Simulation summary

Mg2TiSnO6 [R3, No. 146] was studied in DFT-PBEsol, where its formation energy equals -2.61 eV/atom. Within PET-OMat-S (machine-learned potential), fluorite-type TiH2 is found to have a formation energy of -0.51 eV/atom. In the lab, TiH2 (Fm-3m) shows a formation enthalpy of -140 kJ/mol.